First-principles data

Within PET-OMat-S (machine-learned potential), CoPt3 (space group Pm-3m) is found to have a formation energy of -0.07 eV per atom.

LaZnHfAs$_3$ (space group P2$_1$/m) (+1.2% [001] uniaxial strain) was studied in HSE06, where its theoretical band gap equals 0.00 eV.

VNi$_2$Si$_3$ (space group Ibam) was studied in r2SCAN, where its formation energy equals -0.26 eV per atom.

TiTaFeCo (space group F$\bar{4}$3m) ((001) biaxial strain, ε = -3%) was studied in PBEsol+DMFT, where its largest lasting moment of a d shell in the paramagnet equals 0.514 μB, its largest instantaneous moment of a d shell equals 1.720 μB and its mass enhancement of the quasiparticles equals 1.608.

C23H25NO4 (space group P-1) was studied in LDA, where its theoretical smallest direct gap equals 1.837 eV.

Within PBEsol, GaBiTe (space group Pnma) is found to have a formation energy of -0.18 eV per atom.

Within HSE06, Pb$_2$SnTiO$_6$ (space group Fm$\bar{3}$m) ((001) biaxial strain, ε = +0.75%) is found to have a theoretical band gap of 3.62 eV.

dry ice (carbon dioxide) was studied in HSE06+D3, where its mean electron effective mass equals 0.71 electron masses.

C$_8$H$_{14}$O$_6$S$_2$ (space group P$\bar{1}$) was studied in B3LYP+SOC, where its theoretical band gap equals 6.44 eV.

Within PBEsol, IrAg7 (space group Fm-3m) is found to have a Poisson's ratio (Hill average) of 0.375, a longitudinal speed of sound in a polycrystal of 4.001 km/s, a transverse speed of sound in a polycrystal of 1.791 km/s and an elastic Debye temperature of 237.8 K.

Within PBEsol, Ge$_5$Si$_2$ (space group R3m) is found to have a hole mass (harmonic mean over directions) of 0.075 m_e.

UFeGa$_5$ (space group I4/mmm) was studied in r2SCAN, where its density of states within about 0.4 eV of the Fermi level equals 0.599 states/eV per atom, its spin polarisation near the Fermi level equals -23.63 % and its largest spin moment on one atom equals 2.383 μB.

FePd3Pt5 (space group Imm2) (spins alternating (110) planes) was studied in r2SCAN, where its density equals 16.78 g/cm³ and its mean distance to the nearest neighbour equals 2.714 Å.

Cs2CrClBr5 (space group I4mm) (-1.2% biaxial strain in the (001) plane) was studied in r2SCAN, where its density of states within about 0.2 eV of the Fermi level equals 0.729 states/eV per atom, its spin polarisation near the Fermi level equals 59.05 %, its largest spin moment on one atom equals 2.840 μB, its energy relative to the unstrained cell equals 0.349 meV/atom and its mean in-plane stress, positive in tension equals -0.270 GPa.

Within PBEsol, zinc aluminate (ZnAl$_2$O$_4$) (space group Cmcm) is found to have a static dielectric constant of 15.7. When ZnAl2O4 (spinel, Fd-3m) is measured, the static permittivity is 8.5 (ceramic, at microwave frequency).

Within OFR2, In$_3$Pt$_2$Ga$_4$ (space group C2/m) (at the lattice parameters of Mg$_3$Pt$_2$Ga$_4$) is found to have a theoretical band gap of 0.00 eV.

Within PBEsol, Sr$_2$RuCoO$_6$ (space group C2/m) is found to have a volume of 11.2 Å³ per atom.

FeZn$_7$ (space group Fm$\bar{3}$m) was studied in PBEsol, where its theoretical band gap equals 0.00 eV.

IrAlO$_4$ (space group Pmmn) was studied in PBEsol, where its volume equals 9.8 Å³ per atom.

Within r2SCAN, BiTlF6 (space group Fm-3m) (+2.4% uniaxial strain along [001]) is found to have a hole mass (harmonic mean over directions) of 0.746 m_e, an energy relative to the unstrained cell of 5.849 meV/atom and a uniaxial stress, positive in tension of 3.899 GPa.

Within PBEsol, Mg3Zn3S2Se4 (space group P3m1) (at 2 GPa) is found to have a mean electron effective mass of 0.16 electron masses.

Within SevenNet-l3i5 (machine-learned potential), Fe$_2$IrRh$_3$Pt$_3$ (space group Cm) (biaxially strained by +1.5% in the (010) plane, cell otherwise fixed) (remark: not the ground state) is found to have an energy relative to the unstrained cell of 8.861 meV/atom and a mean in-plane stress, positive in tension of 6.381 GPa.

SnTiO$_3$ (space group I4/m) was studied in TPSS, where its theoretical band gap equals 1.29 eV. In experiments on SnTiO3 (R-3), the band gap is 1.82 eV (powder, diffuse reflectance).

ordered Mg$_{0.2}$Hg$_{0.8}$S$_{0.8}$Se$_{0.2}$ (space group Imm2) was studied in PET-MAD-S 1.6 (machine-learned potential), where its shear modulus (Hill average) equals 14.26 GPa, its Young's modulus (Hill average) equals 39.27 GPa, its Poisson's ratio (Hill average) equals 0.377, its longitudinal speed of sound in a polycrystal equals 3.317 km/s, its transverse speed of sound in a polycrystal equals 1.472 km/s and its elastic Debye temperature equals 166.7 K.